First-principles data

SnSSe (F$\bar{4}$3m), Br at the S position (BrS), 1 out of 16; vdW-DF-cx; calculated maximum gap around the Fermi energy: 0.564 eV; calculated E$_{gap}$ (HOMO-LUMO): 0.000 eV; vs expt.: SnSSe (alloy, P-3m1): band gap = 1.59 eV (nanostructure, diffuse reflectance)
RbNbCl$_{6}$ (R$\bar{3}$m); DFT-LDA; calculated maximum gap around the Fermi energy: 2.031 eV; calculated E$_{gap}$ (HOMO-LUMO): 2.031 eV
MgZn$_{5}$S$_{5}$Se (R3m), neutral vacancy on the S sublattice (VS) (site 4 of 5), supercell size: 36 atoms; HSE; calculated maximum gap around the Fermi energy: 2.565 eV; calculated E$_{gap}$ (HOMO-LUMO): 2.565 eV
Ga$_{6}$P$_{5}$Sb (Cm), Cd at the Ga position (CdGa) (site 1 of 4), 1 out of 18; r²SCAN+rVV10; calculated maximum gap around the Fermi energy: 0.721 eV; calculated E$_{gap}$ (HOMO-LUMO): 0.000 eV
pyrite-type GeN$_{2}$, Ir at the Ge position (IrGe), 1 out of 8; HSE; calculated maximum gap around the Fermi energy: 2.821 eV; calculated E$_{gap}$ (HOMO-LUMO): 0.000 eV
Sc$_{2}$GeSb$_{2}$Te$_{7}$ (P$\bar{3}$m1), P at the Te position (PTe) (next to 3 Sc), 1 out of 21; DFT-LDA; calculated maximum gap around the Fermi energy: 0.421 eV; calculated E$_{gap}$ (HOMO-LUMO): 0.000 eV
Cs$_{3}$Cl$_{2}$Br (P$\bar{3}$m1); GGA-PBEsol; calculated maximum gap around the Fermi energy: 4.565 eV; calculated E$_{gap}$ (HOMO-LUMO): 4.565 eV
Zn$_{3}$Ta$_{2}$O$_{8}$ (C2/c), Cr at the Ta position (CrTa), 1 out of 4; DD-RSH-CAM; calculated maximum gap around the Fermi energy: 3.531 eV; calculated E$_{gap}$ (HOMO-LUMO): 3.531 eV; total magnetic moment per cell: 1 μB; largest on-site spin moment: 1.609 μB; vs expt.: undoped Zn3Ta2O8 (C2/c): band gap = 4.5 eV (powder, UV-Vis diffuse reflectance)
ordered Cd$_{0.75}$Zn$_{0.25}$S (Cc), neutral vacancy on the Cd sublattice (VCd) (site 3 of 3), supercell size: 32 atoms; GGA-PBEsol (remark: doubtful: the moment doesn't fit the electron count, so bands are partly filled on this k-mesh); calculated maximum gap around the Fermi energy: 1.215 eV; calculated E$_{gap}$ (HOMO-LUMO): 0.000 eV
Al$_{3}$B$_{2}$As$_{5}$ (R3m), neutral vacancy on the B sublattice (VB) (site 1 of 2), supercell size: 70 atoms; r²SCAN (remark: doubtful: the cells may differ in a second way, such as a distortion that only some of them made, so their differences needn't come from the stated change); calculated maximum gap around the Fermi energy: 0.596 eV
In6TeO12 (R-3), S substituting for O (2-fold site), 8.33% S; HSE; calculated maximum gap around the Fermi energy: 2.043 eV; calculated E$_{gap}$ (HOMO-LUMO): 2.043 eV
β-bismuth niobate, Sr at the Bi position (SrBi) (6-fold site), 1 out of 4; HSE; calculated maximum gap around the Fermi energy: 2.365 eV; calculated E$_{gap}$ (HOMO-LUMO): 0.821 eV; total magnetic moment per cell: 1 μB; largest on-site spin moment: 0.196 μB; vs expt.: BiNbO4 (P-1): optical gap = 3.36 eV (at an unstated temperature, by diffuse reflectance, on a polycrystal)
SnPtO4 (I41md); GW (G0W0@r²SCAN); calculated maximum gap around the Fermi energy: 2.484 eV; calculated E$_{gap}$ (HOMO-LUMO): 2.484 eV
TlSn$_{2}$Br$_{5}$ (Fmmm); DFT-LDA; calculated maximum gap around the Fermi energy: 2.129 eV; calculated E$_{gap}$ (HOMO-LUMO): 2.129 eV
BiSb5S2Te7 (P1), Ge substituting for Sb (site 2 of 5), 1 in 10; HSE06+D3(BJ); calculated maximum gap around the Fermi energy: 0.397 eV; calculated E$_{gap}$ (HOMO-LUMO): 0.000 eV
CaSnN2 (I-42d), O atom occupying a N lattice site (O(N)), 1 in 16; HSE; calculated maximum gap around the Fermi energy: 2.076 eV; calculated E$_{gap}$ (HOMO-LUMO): 0.000 eV; vs expt.: undoped CaSnN2 (R-3m): band gap = 2.3 eV (UV-vis diffuse reflectance)
Cd$_{4}$OF$_{6}$ (P4$_{2}$/nmc), neutral vacancy on the Cd sublattice (VCd), supercell size: 44 atoms; vdW-DF; calculated maximum gap around the Fermi energy: 2.164 eV; calculated E$_{gap}$ (HOMO-LUMO): 0.000 eV
ordered In$_{0.4}$Al$_{0.6}$As (Cm), neutral Al-on-As antisite defect (AlAs) (site 3 of 5), supercell size: 30 atoms; HSEsol; calculated maximum gap around the Fermi energy: 0.669 eV; largest on-site spin moment: 0.187 μB
B2AsP (P-4m2), neutral As vacancy, 32-atom cell; HSE06+D3(BJ) (remark: doubtful: the run may have ended in a false, metastable or unconverged electronic or spin state); calculated maximum gap around the Fermi energy: 1.003 eV; total magnetic moment per cell: 0.500 μB; largest on-site spin moment: 0.050 μB
BaBe2ZnB2O6F2 (P-3), point defect N_{O}, 16.7% N; B3LYP; calculated maximum gap around the Fermi energy: 3.147 eV; calculated E$_{gap}$ (HOMO-LUMO): 3.147 eV; total magnetic moment per cell: 1 μB; largest on-site spin moment: 0.589 μB
lithium hexafluorotitanate (Li$_{2}$TiF$_{6}$) (P$\bar{3}$1m); HSE; calculated maximum gap around the Fermi energy: 6.878 eV; calculated E$_{gap}$ (HOMO-LUMO): 6.878 eV
MgZn$_{4}$S$_{3}$Te$_{2}$ (Cm); PBE0; calculated maximum gap around the Fermi energy: 1.957 eV; calculated E$_{gap}$ (HOMO-LUMO): 1.957 eV
pyrite-type SnO2 (Pa-3); HSE; calculated maximum gap around the Fermi energy: 2.671 eV; calculated E$_{gap}$ (HOMO-LUMO): 2.671 eV; vs expt.: SnO2 (P42/mnm): band gap = 3.6 eV (n-type)
beta-gallium(II) sulfide (P6$_{3}$/mmc), Hf at the Ga position (HfGa), 1 out of 16; r²SCAN+D3(BJ); calculated maximum gap around the Fermi energy: 1.202 eV; calculated E$_{gap}$ (HOMO-LUMO): 0.000 eV; vs expt.: undoped GaS (P63/mmc): band gap = 2.5 eV